Calculated properties

Within PBE, ordered Mg₀.₅Zn₀.₅SiN₂ (Pc) (+2% (001) biaxial strain, out-of-plane dimension fixed) is found to have a directionally averaged hole effective mass (harmonic mean) of 1.201 m_0 and a mean in-plane stress σ∥ (positive = tensile) of 7.960 GPa.
ordered CoNiGe₀.₅Si₁.₅ (Pm) ((001) in-plane biaxial strain of +1.6%) was studied in PBE, where its maximum first-shell bond length around silicon equals 2.734 Å and its lattice strain Δd/d0 of the (001) planes equals -1.484 %.
Within PBEsol, Cd2MnTe3 (Cm) is found to have an average volume per atom of 32.2 Å³/atom.
FeMn₂CSn (P4/mmm) was studied in revTPSS, where its net magnetic moment μ equals 0.65 μB/atom.
Within LDA, ZrCo₂Sn intermetallic (Fm3̄m) (lattice fixed to that of TiCo₂Sn) (remark: doubtful: the smearing may have much effect on the result) is found to have a DOS within ~0.2 eV of EF of 1.045 states/eV per atom, a mean carrier speed at the Fermi energy of 2.140 10⁵ m/s, a spin polarisation near the Fermi level of -22.33 % and a maximum local spin moment of 0.486 Bohr magnetons.
LiZnP (lithium zinc phosphide) (F4̄3m) ((001) in-plane biaxial strain of -1%) was studied in mBJ, where its average electron effective mass equals 0.34 m_0.
YAlO₃ (yttrium aluminum oxide) (R32) (uniaxially strained by +2.4% along [11̄00], zero transverse strain) was studied in MACE-MPA-0 (machine-learned potential), where its lowest optical phonon frequency at Γ (imaginary shown as negative) equals 123.2 cm-1.
TiNbAl₄ intermetallic (Amm2) was studied in LDA, where its average volume per atom equals 15.3 Å³/atom.
NbReS4 (P-6m2) was studied in LDA (remark: doubtful: it includes the strain energy of another functional's geometry), where its E_f equals -0.87 eV atom⁻¹.
ordered Sn₀.₂₅Si₀.₇₅ (Fmm2) (under uniaxial strain of +2% in the [001] direction) was studied in LDA (remark: without LO-TO splitting), where its highest Γ-point phonon frequency equals 478 cm-1.
Within PBEsol, a two-dimensional crystal of ordered In₀.₇₅Ga₀.₂₅Se₀.₇₅S₀.₂₅ (ε_biax = +1.5% in plane) is found to have an IP of 5.97 eV.
Within rigid-ion Morse (force field), ordered Sn₀.₅Si₀.₅O₂ (Cmmm) (under +3.6% shear between [100] and [001]) (remark: without LO-TO splitting) is found to have a highest Γ-point phonon frequency of 943 cm-1.
K₅SCl₃ (P6̄2m) was studied in LDA, where its average electron effective mass equals 0.49 m_0.
Within PBE, MnFePd intermetallic (Fmm2) is found to have a DOS within ~0.4 eV of EF of 1.298 states/eV per atom and a maximum local spin moment of 2.756 Bohr magnetons.
cubic BaSnO₃ (Pm3̄m) (R3m before relaxation) was studied in LDA (remark: doubtful: it includes the strain energy of another functional's geometry), where its relative energy E_rel (reference: Pm3̄m structure) equals 0.01 meV atom⁻¹.
h-BN (P6₃/mmc) (under uniaxial strain of +0.8% in the [112̄0] direction) was studied in LDA (remark: doubtful), where its directionally averaged hole effective mass (harmonic mean) equals 0.886 m_0.
Within HSE06@PBE, wurtzite ZnO is found to have a theoretical bandgap of 2.45 eV. In experiments on it, the band gap is 3.4 eV (wurtzite, 300 K).
B2 LiCl was studied in PBE, where its average volume per atom equals 17.7 Å³/atom. Experimentally, LiCl (Fm-3m) has a volume of 17.00 Å³/atom (diffraction).
K₃TaNb₂O₉ (potassium tantalum niobium oxide) (Cm) was studied in r²SCAN, where its theoretical lowest direct band-gap energy E_dir equals 2.763 eV.
Within r²SCAN, Rh₂O₃ (rhodium oxide) (R3̄c) is found to have an average electron effective mass of 2.70 m_0.
HfSi₂O₆ (C2) (+1.6% (001) biaxial strain, out-of-plane dimension fixed) was studied in PET-OMAD-S (machine-learned potential), where its strain-induced change in total energy equals 1.595 meV atom⁻¹ and its mean in-plane stress σ∥ (positive = tensile) equals 1.054 GPa.
Within PBE, NbP (niobium phosphide) (Fm3̄m) is found to have an average volume per atom of 16.3 Å³/atom.
ordered CrSe₀.₅Te₀.₅ (Pmn2₁) (under uniaxial strain of +0.8% in the [100] direction) was studied in PBEsol, where its cell parameter a equals 3.874 Å, its cell length b equals 6.097 Å, its c equals 6.548 Å, its calculated density equals 6.670 g/cc, its average nearest-neighbor distance ⟨dNN⟩ equals 2.630 Å and its minimum first-shell distance around Se equals 2.589 Å.
Within PBE+U, SrV₂GeO₆ (Cc) is found to have a maximum local spin moment of 1.950 Bohr magnetons.
NiFe intermetallic (P2/m) was studied in SevenNet-l3i5 (machine-learned potential), where its E_f equals -0.07 eV atom⁻¹.
ZnCo₃C (zinc cobalt carbide) (Pm3̄m) (lattice fixed to that of MgCo₃C) was studied in SCAN, where its net magnetic moment μ equals 0.93 μB/atom.
PbCdS₂ (lead cadmium sulfide) (P4/mmm) (external pressure of 1.5 GPa) was studied in PBE, where its relative volume change equals -2.418 %.
Within PBEsol, AlB2-type ThNi₂ is found to have an average volume per atom of 17.6 Å³/atom. As measured, ThNi2 (P6/mmm) has a volume of 17.50 Å³/atom (diffraction).
Within PBE, Ba₂Sn intermetallic (Pnma) (under uniaxial strain of +4.5% in the [001] direction) is found to have a strain-induced change in total energy of 7.866 meV atom⁻¹ and an applied uniaxial stress (σ > 0 for tension) of 1.267 GPa.
Mn₂FeCo intermetallic (P4mm) ((110) in-plane biaxial strain of -0.75%) was studied in PBE, where its DOS within ~0.2 eV of EF equals 0.970 states/eV per atom, its mean carrier speed at the Fermi energy equals 1.882 10⁵ m/s, its spin polarisation near the Fermi level equals 55.62 %, its maximum local spin moment equals 2.568 Bohr magnetons, its strain-induced change in total energy equals 1.614 meV atom⁻¹ and its mean in-plane stress σ∥ (positive = tensile) equals -2.823 GPa.
Within r²SCAN, TaVO5 (Pmm2) is found to have a directionally averaged hole effective mass (harmonic mean) of 2.424 m_0.
NaCd (Pmmn) (+1.2% uniaxial strain along [100]) was studied in PBEsol, where its cell parameter a equals 3.176 Å, its cell length b equals 5.154 Å, its c equals 5.936 Å, its calculated density equals 4.628 g/cc, its average nearest-neighbor distance ⟨dNN⟩ equals 3.143 Å and its minimum first-shell distance around Na equals 3.143 Å.